First-principles data

Calculations on Li2TaNbO6 (R3) (-3% uniaxial strain along [11-20]) with PBEsol yield a calculated lowest direct band-gap energy E_dir of 3.445 eV. Calculations on Ga2AlSb3 (Imm2) (-2% uniaxial strain along [100]) with HSE06@PBE (remark: doubtful: the k-mesh, or the interpolation on it, may be too coarse) yield a calculated lowest direct band-gap energy E_dir of 1.172 eV. Calculations on Al2TeO6 (Cmmm) with PBE (remark: doubtful) yield a calculated lowest direct band-gap energy E_dir of 0.458 eV. In the lab, Al0.5In0.5N (alloy, wurtzite, P63mc) shows an optical gap of 2.56 eV (film, sputtered on sapphire, degenerate n-type 10^20-10^21 cm-3, Burstein-Moss shifted). With PBE, we obtain for InAlN2 (P3m1, no. 156) a calculated lowest direct band-gap energy E_dir of 0.879 eV. Calculations on BeS (F-43m, no. 216) (using the BeSe cell parameters) with HSE06 yield a calculated lowest direct band-gap energy E_dir of 5.483 eV. Calculations on Sr4As2O (I4/mmm, no. 139) (using the Sr4P2O cell parameters) with PBE yield a calculated lowest direct band-gap energy E_dir of 1.230 eV. With PBE0@PBE, we obtain for NaAs (P212121, no. 19) (under 4 GPa) (remark: doubtful: the cell may not be fully relaxed) a calculated lowest direct band-gap energy E_dir of 1.858 eV. With GW (G0W0 from PBEsol), we obtain for Y3InN4 (Cmmm, no. 65) a calculated lowest direct band-gap energy E_dir of 1.455 eV. Calculations on a sheet of Ga2Sb2S3Te2Se with GLLB-SC yield a calculated lowest direct band-gap energy E_dir of 1.266 eV. When unstrained Sb2S3 (Pnma) is measured, the smallest direct gap is 1.72 eV (single crystal, direct, optical absorption). Calculations on Sb2S3 (C2/m) (-4.5% uniaxial strain along [100]) with PBE0@PBE yield a calculated lowest direct band-gap energy E_dir of 1.936 eV. With HSE06, we obtain for CaMgAgN (F-43m) (remark: doubtful: the gap is so narrow that the bands may be crossed or inverted) a calculated lowest direct band-gap energy E_dir of 0.099 eV. As measured, unstrained CuCl (F-43m) has a band gap of 3.4 eV (0 K). With r2SCANh, we obtain for wurtzite CuCl (-1.6% axial strain in the [1-100] direction) a calculated lowest direct band-gap energy E_dir of 1.874 eV. With r2SCAN, we obtain for Pb5STe4 (I4/mmm) (+2% biaxial strain in the (001) plane) a calculated lowest direct band-gap energy E_dir of 0.693 eV. With PBEsol, we obtain for ZrGeO4 (Cmmm, no. 65) a calculated lowest direct band-gap energy E_dir of 1.361 eV. Calculations on HfZrO4 (Pmmn, no. 59) (under biaxial strain of -3% in the (001) plane) with HSE06@PBE yield a calculated lowest direct band-gap energy E_dir of 6.457 eV. With GW (G0W0 from PBE), we obtain for ScInAlN3 (P3m1, no. 156) a calculated lowest direct band-gap energy E_dir of 3.478 eV. Calculations on MgHf2O5 (Cmcm) (on the lattice of MgTi2O5) with r2SCAN yield a calculated lowest direct band-gap energy E_dir of 5.946 eV. In the lab, MgTe (F-43m) shows a band gap of 3.6 eV. With PW91, we obtain for MgTe (Fm-3m) a calculated lowest direct band-gap energy E_dir of 2.021 eV. Calculations on Zn5S3Se2 (R3m, no. 160) with mBJ yield a calculated lowest direct band-gap energy E_dir of 3.014 eV. Calculations on SnSi5C6 (P3m1, no. 156) (under biaxial strain of -3.6% in the (10-10) plane) with HSE03 yield a calculated lowest direct band-gap energy E_dir of 3.021 eV. With HSE06@PBE, we obtain for a nanosheet of InS (biaxial strain ε_∥ = +6%) a calculated lowest direct band-gap energy E_dir of 1.755 eV. With PBE0@PBE, we obtain for In2BAlN4 (Pm, no. 6) a calculated lowest direct band-gap energy E_dir of 2.568 eV. Calculations on AlSi2TaO8 (I-4m2, no. 119) with HSE06 yield a calculated lowest direct band-gap energy E_dir of 5.919 eV. With GW (G0W0 from PBE), we obtain for cubic KNbO3 a calculated lowest direct band-gap energy E_dir of 3.109 eV.